Computed values

| crystal | symmetry | case | theory | remark | result | expt. |
|---|---|---|---|---|---|---|
| LiCuIn2Se4 | I-4 | - | HSE06 | - | calculated minimum direct energy gap 1.403 eV | LiCuIn2Se4 (alloy, I-42d): band gap = 1.5 eV |
| AgAl | Cmmm | - | LDA | - | density of states within about 0.2 eV of the Fermi energy 0.279 states/eV per atom; mean Fermi speed 10.63 10⁵ m/s | - |
| rhombohedral As | - | - | PBE+D3(BJ) | - | volume per atom 21 Å³ per atom | volume = 21.52 Å³/atom (299 K, diffraction) |
| GaTe | - | freestanding sheet, biaxial strain ε$_∥$ = +1.5% | PBEsol | - | electron affinity 3.9 eV | - |
| HfZrTi$_2$N$_4$ | Cmmm | ε$_{biax}$ = +1.5% in the (001) plane | r2SCAN | - | cell parameter a 6.353 Å; b lattice parameter 8.960 Å; unit-cell parameter c 3.098 Å; density 7.937 g/cm3; average nearest-neighbor distance ⟨d$_{NN}$⟩ 2.211 Å; distance from zirconium to the closest atom in its first coordination shell 2.247 Å | - |
| Ga$_3$PAs$_2$ | Cc | ε$_{biax}$ = +2.25% in the (010) plane | PET-OMat-S+D3(BJ) (machine-learned potential) | - | volume per atom 23 Å³ per atom | - |
| TaReS$_2$Se$_2$ | P3m1 | - | LDA | - | density of states within about 0.2 eV of the Fermi energy 0.713 states/eV per atom | - |
| In$_2$GaAlSb$_4$ | Pm | - | PBEsol | - | lowest optical phonon frequency at Γ (imaginary shown as negative) 30.20 cm-1 | - |
| CdCuO$_2$ | P3m1 | - | PBE | - | volume per atom 14 Å³ per atom | - |
| 12R-PbI$_2$ | - | - | rVV10 | - | formation enthalpy -1.0 eV per atom | PbI2 (trigonal, P-3m1): formation enthalpy = -175.5 kJ/mol (298 K) |
| HgZnSeTe | R3m | ε$_{biax}$ = -3% in the (10$\bar{1}$0) plane | LDA | without LO-TO splitting | maximum zone-center phonon frequency (no LO-TO splitting) 197 cm-1 | - |
| TaSn$_4$S$_{10}$ | P$\bar{3}$m1 | uniaxial [1$\bar{1}$00] strain of -1.6% | rVV10 | - | density of states within about 0.4 eV of the Fermi energy 0.168 states/eV per atom; E$_{strain}$ 2.059 meV atom⁻¹; σ (uniaxial, tension positive) -1.827 GPa | - |
| AlWMo$_2$ | P2/m | ε$_{biax}$ = -1.6% in the (100) plane | PET-OMat-S (machine-learned potential) | - | E$_{strain}$ 9.884 meV atom⁻¹; average of the two in-plane principal stresses (tension taken as positive) -6.478 GPa | - |
| W$_3$MoO$_{12}$ | Pmm2 | ε$_{biax}$ = +1.5% in the (100) plane | MACE-MPA-0 (machine-learned potential) | - | E$_{strain}$ 4.272 meV atom⁻¹; average of the two in-plane principal stresses (tension taken as positive) 3.069 GPa | - |
| H$_2$CdGeO$_4$ | Pm | - | PBE | - | harmonic mean of the directional hole effective masses 1.499 mₑ | - |
| Ge$_3$Si$_3$N$_8$ | R3 | - | PBE+D3(BJ) | doubtful | harmonic mean of the directional hole effective masses 1.528 mₑ | - |
| Ge$_6$SSe$_2$Te$_3$ | C2/m | - | PET-OMat-S (machine-learned potential) | - | volume per atom 24 Å³ per atom | - |
| zhangpeishanite (BaFCl) | - | pressure: 2 GPa | PET-OMat-S (machine-learned potential) | - | volume per atom 23 Å³ per atom | BaFCl (P4/nmm) at ambient pressure: volume = 23.25 Å³/atom (diffraction) |
| PdCoSi4 | P4/mmm | +2.25% biaxial strain in the (001) plane, other dimensions held | PET-OMAD-S (machine-learned potential) | without LO-TO splitting | maximum zone-center phonon frequency (no LO-TO splitting) 361 cm-1 | - |
| CdZnTe$_2$ | P3m1 | [11$\bar{2}$0] axis strained by +1.5%, remaining dimensions unchanged | bond-order (force field) | without LO-TO splitting | maximum zone-center phonon frequency (no LO-TO splitting) 222 cm-1 | - |
| GeSi$_{11}$ | P$\bar{4}$m2 | ε$_{biax}$ = +3.6% in the (001) plane | PET-OMat-S (machine-learned potential) | - | E$_{strain}$ 25.00 meV atom⁻¹; average of the two in-plane principal stresses (tension taken as positive) 5.075 GPa | - |
| InGaP$_2$ | P3m1 | - | MS2 | - | volume per atom 23 Å³ per atom | - |
| NiCu$_2$Al$_5$ | Pmm2 | - | EAM (force field) | doubtful: it relaxed to a cell whose proportions differ from the given one's by over 8% | B$_0$ 95 GPa | - |
| Ti$_3$HfCN$_3$ | R3m | ε$_{biax}$ = +4.5% in the (0001) plane | PBEsol | - | density of states within about 0.2 eV of the Fermi energy 0.371 states/eV per atom; E$_{strain}$ 63.06 meV atom⁻¹; average of the two in-plane principal stresses (tension taken as positive) 21.06 GPa | - |